## rhombohedral VSe2 (space group R-3m)
PBEsol+DMFT results
calculated electronic band gap: 0.00 eV

## cubic ordered Sr0.75Ca0.25O (space group Pm-3m), uniaxial strain ε = -1% along [001]
GGA-PBEsol results
remark: without LO-TO splitting
highest-frequency Γ mode without LO–TO splitting: 350 cm^-1

## triclinic Ag2Hg2P2Se7S (space group P1)
GGA-PBEsol results
aggregate compressional wave velocity VP: 3.001 km s⁻¹
aggregate shear-wave velocity VS: 1.617 km s⁻¹
ΘD (elastic): 186.9 K

## rhombohedral Al4C3, uniaxial strain ε = +1.2% along [11-20]
r²SCAN results
cell volume per atom: 11.5 Å3/atom
measured: unstrained Al4C3 (R-3m): volume 11.42 Å³/atom (diffraction)

## rhombohedral AcRhH6 (space group R-3m)
HSE results
unit-cell parameter a: 4.788 angstrom
c: 12.09 angstrom
volumetric mass density: 6.976 g/cm^3
average nearest-neighbor distance ⟨dNN⟩: 1.766 angstrom
distance from rhodium to the closest atom in its first coordination shell: 1.640 angstrom
maximum first-shell bond length around rhodium: 1.640 angstrom

## tetragonal AgIn3Sb2Te2 (space group P-4m2), (001)-plane biaxial strain: +3%
r2SCAN+SOC results
remark: doubtful: so small a gap may close between the k-points
calculated electronic band gap: 0.02 eV

## η-AuSn4 (space group Ccce)
r²SCAN results
unit-cell parameter a: 6.490 angstrom
unit-cell edge length b: 12.03 angstrom
c: 6.533 angstrom
volumetric mass density: 8.747 g/cm^3
average nearest-neighbor distance ⟨dNN⟩: 2.891 angstrom
average bond length from Sn to its 4 closest atoms: 2.978 angstrom
measured: a = 6.547, b = 11.757, c = 6.496 Å (X-ray diffraction, on the paper's own axes); AuSn4 (Aea2): density 8.931 g/cm³ (297.8 K, specific gravity of alloy at this composition)

## tetragonal Ti3NbMoAl3 (space group P4mm)
HSE results
cell volume per atom: 16.1 Å3/atom